First-principles data

We ran SCAN on sodalite-type Ca4Al6WO16 in No. 217 and found that its volume is 15.1 Å³ per atom. Experimentally, it has a volume of 14.85 Å³/atom (diffraction).
When inverse spinel cobalt ferrite in No. 74 is calculated with DFT (LDA), the isotropic shear modulus is 65.3 GPa, the isotropic Young's modulus is 180 GPa and the isotropic Poisson's ratio is 0.382. Experiment gives CoFe2O4 (Fd-3m) a Poisson's ratio of 0.307 (polycrystal, 95% dense, ultrasonic longitudinal and transverse speeds).
We ran DFT-PBEsol on orthorhombic perovskite lanthanum gallate and found that its static permittivity is 27.1. Experiment gives it a static permittivity of 26 (orthorhombic perovskite).
We ran vdW-DF-cx on cubic lutetium dihydride and found that its lattice constant a is 4.973 Å. In experiments on it, a = 5.033 Å (cubic fluorite-type, powder).
We ran HSEsol on 1T-zirconium diselenide and found that its lattice constant a is 3.751 Å and its lattice constant c is 6.243 Å. In experiments on ZrSe2 (P-3m1), a = 3.772, c = 6.128 Å (CdI2 type, single crystal).
We ran DFT-PBEsol on zircon-type yttrium chromate(V) and found that its spin moment of Cr is 0.72 μB.
We ran LAK on SrSn2Se4 in No. 43 (remark: it relaxed far from the starting structure) and found that its lattice constant a is 21.845 Å, its lattice constant b is 21.357 Å and its lattice constant c is 15.865 Å. When SrSn2Se4 (Fdd2) is measured, a = 21.892, b = 21.893, c = 13.547 Å (293 K, diffraction, on the paper's own axes).
When MnNi in P4/mmm is calculated with BEEF-vdW, the lattice constant a is 2.598 Å and the lattice constant c is 3.579 Å. When it is measured, a = 2.6, c = 3.55 Å (L1_0, small primitive tetragonal cell).
When ThO2 in Fm-3m is calculated with MACE-MPA-0 (a learned potential that was trained on PBE), at its own relaxed structure and not DFT's, the energy of formation is -3.83 eV per atom. When it is measured, the formation enthalpy is -1222 kJ/mol, or -4.222 eV/atom (298 K).
When hexagonal FeGe in P6/mmm is calculated with AM05, the energy of formation is -0.18 eV per atom.
We ran vdW-DF2 on RbTbSe2 in No. 166 and found that its energy of formation is -1.84 eV per atom.
When strontium magnesium fluoride (SrMgF4) in No. 4 is calculated with revTPSS, the lattice constant a is 7.550 Å, the lattice constant b is 16.956 Å, the lattice constant c is 7.837 Å and the cell angle β is 104.94 degrees.
We ran B3LYP on C15 ZrMo2 and found that its lattice constant a is 7.639 Å. Measurements on ZrMo2 (Fd-3m) find a = 7.6 Å (C15).
When delta-yttrium sesquisulfide is calculated with DFT (r2SCAN), the lattice constant a is 10.201 Å, the lattice constant b is 4.033 Å, the lattice constant c is 17.646 Å and the cell angle β is 98.63 degrees.
When uranium diarsenide (UAs2) in No. 129 is calculated with hybrid DFT (HSE06), the volume is 22.0 Å³ per atom. Measurements on it find a volume of 21.15 Å³/atom (diffraction).
We ran AM05 on MnIrSn in F-43m and found that its volume is 18.5 Å³ per atom. As measured, it has a volume of 19.69 Å³/atom (diffraction).